r²SCAN predicts that Li4Cd2SnGeO8 (Pm) has a volume of 12 Å³ per atom.
r²SCAN predicts that lanthanum borate (LaBO3) (C2/c) has a volume of 13 Å³ per atom. When LaBO3 (Pnma) is measured, the volume is 12.39 Å³/atom (296 K, diffraction).
r2SCAN+rVV10 predicts that SrCa2GeI2 (C2) has a volume of 34 Å³ per atom.
r2SCAN+rVV10 predicts that strontium subnitride (Sr2N) (R-3m) has a volume of 29 Å³ per atom.
r²SCAN predicts that Ca2Tl2In2N (P-3m1) has a volume of 25 Å³ per atom.
r²SCAN predicts that Ti3Cu4Sn4 (I-42m) has a volume of 19 Å³ per atom.
r²SCAN predicts that LaAg7Zn5 (Imm2) has a volume of 17 Å³ per atom.
r2SCAN+rVV10 gives GaSb3O6(PO4)2 (R-3m) a volume of 12 Å³ per atom.
r²SCAN gives LaIrGa2 (Cmcm) a volume of 20 Å³ per atom.
r²SCAN gives Zr2Rh3Ir3Au4 (P-3m1) a volume of 16 Å³ per atom.
r²SCAN gives MgPd2Ga (P63/mmc) a volume of 17 Å³ per atom.
r²SCAN gives Ge3TeSe2 (Pnma) a volume of 27 Å³ per atom.
r2SCAN+rVV10 gives W2As3TeSe3 (P312) a volume of 24 Å³ per atom.
r²SCAN gives YTaN2 (P63/mmc) a volume of 12 Å³ per atom.
r²SCAN predicts that Sr32RhSn16 (I4mm) has a volume of 42 Å³ per atom.
r²SCAN gives Ti4Al2Bi (Fmmm) a volume of 19 Å³ per atom.